{"compound": "stannite-type Cu2MnSnS4", "system": "(001) biaxial strain, ε∥ = +1.5%, ε⊥ = 0", "method": "HSEsol", "magnetic moment per atom [Bohr magnetons per atom]": 0.62, "experiment": "unstrained Cu2MnSnS4 (I-42m): saturation moment per atom = 0.5875 μB (in a saturating field, 1.4 K, vibrating-sample magnetometry)"}